Computed values

With PET-MAD-S 1.6 (machine-learned potential), we obtain for monoclinic Hf1 Ir2 Ni1 Si4 [Pm, No. 6] ((010) in-plane biaxial strain of -1.6%) an average volume per atom of 14.3 Å³/atom.

Calculations on orthorhombic F1 In1 O1 [Fddd, No. 70] ((010) in-plane biaxial strain of -0.75%) with PET-OMat-S (machine-learned potential) yield an average volume per atom of 13.1 Å³/atom. When unstrained F1 In1 O1 (Fddd) is measured, the volume is 12.48 Å³/atom (diffraction).

Calculations on Mg4SeTe3 [P3m1] (-1% biaxial strain in the (0001) plane) with PET-MAD-S 1.6 (machine-learned potential) yield an average volume per atom of 31.4 Å³/atom.

With PET-MAD-S 1.6 (machine-learned potential), we obtain for cubic K₂Sn₂O₃ ((111) in-plane biaxial strain of +1.6%) an average volume per atom of 21.3 Å³/atom. Experiment gives unstrained K2Sn2O3 (R-3m) a volume of 21.28 Å³/atom (diffraction).

Calculations on trigonal Al1 B2 In1 N4 [P3m1, No. 156] with PBEsol yield an average volume per atom of 9.2 Å³/atom.

With r2SCAN, we obtain for rhombohedral C5 Ti8 [R3̄m, No. 166] ((0001) in-plane biaxial strain of +0.5%) an average volume per atom of 12.4 Å³/atom.

With revPBE+D3(BJ), we obtain for B1 LaAs (+0.5% uniaxial strain parallel to [111]) an average volume per atom of 28.5 Å³/atom. As measured, unstrained LaAs (Fm-3m) has a volume of 28.72 Å³/atom (diffraction).

With rev-vdW-DF2, we obtain for trigonal Pt3 Se5 Te1 [P31m, No. 157] an average volume per atom of 21.4 Å³/atom.

With PBE+D3(BJ), we obtain for tetragonal Cl1 H1 Sr1 [P4/nmm, No. 129] an average volume per atom of 19.2 Å³/atom. Experiment gives it a volume of 19.55 Å³/atom (diffraction).

With PBEsol, we obtain for hexagonal Si2 Ta1 Ti1 [P6̄m2, No. 187] ((010) in-plane biaxial strain of -1.2%) an average volume per atom of 15.1 Å³/atom.

Calculations on Nb4AsP3 [P1] with PBE yield an average volume per atom of 16.4 Å³/atom.

Calculations on trigonal Ge1 O4 Si1 [P321, No. 150] ((0001) in-plane biaxial strain of +2%) with PET-OMat-S (machine-learned potential) yield an average volume per atom of 17.8 Å³/atom.

Calculations on trigonal Ga4 S1 Se2 Te1 [P3m1, No. 156] (P3m1 site ordering, fraction of unlike pairs = 0%) with MACE-MPA-0+D3(BJ) (machine-learned potential) yield an average volume per atom of 25.1 Å³/atom.

Calculations on hexagonal Co9 Fe1 [P6̄m2, No. 187] with PBE yield an average volume per atom of 10.9 Å³/atom.

Calculations on B2NAs [P-6m2] with rev-vdW-DF2 yield an average volume per atom of 13.6 Å³/atom.

Calculations on GeTi3O8 [P312] (-3% uniaxial strain along [0001]) with r2SCAN yield an average volume per atom of 22.8 Å³/atom.